ZrSnSe4 in #74 | MACE-MPA-0 (machine-learned potential) | atomic volume 28.2 Å³ per atom
HfMoP2 in #44, -1.6% strain applied along the [001] axis | PBE | atomic volume 16.0 Å³ per atom
potassium trisulfide in #36, -1.5% biaxial strain parallel to (001) | r2SCAN+D3(BJ)-ATM | atomic volume 26.0 Å³ per atom [measured: unstrained K2S3 (Cmc21): volume 27.08 Å³/atom (diffraction)]
fct iron platinum, +0.8% biaxial strain parallel to (001) | SevenNet-0 (machine-learned potential) | atomic volume 14.2 Å³ per atom [measured: unstrained FePt (P4/mmm): volume 13.80 Å³/atom (diffraction)]
TaRuZn2 in #225 | PBEsol | atomic volume 14.1 Å³ per atom
Sr3CdFe2O6 in #12, -1.6% biaxial strain parallel to (100) | PW91 | atomic volume 14.2 Å³ per atom
titanium monofluoride in #216, at a pressure of 10 GPa | MACE-MPA-0 (machine-learned potential) | atomic volume 12.3 Å³ per atom
TiMo in #221 | SevenNet-0 (machine-learned potential) | atomic volume 15.8 Å³ per atom
ordered Ge0.1Si0.9 in #160, -2% strain applied along the [1-100] axis | PBE | atomic volume 20.5 Å³ per atom
V2WMoS8 in #187, +1% strain applied along the [1-100] axis | PBE+D3(BJ) | atomic volume 17.0 Å³ per atom
Ce2SnPbO6 in #146, +1% biaxial strain parallel to (0001) | PBEsol | atomic volume 16.4 Å³ per atom
Al4Sb3As in P-43m | PBEsol | atomic volume 27.5 Å³ per atom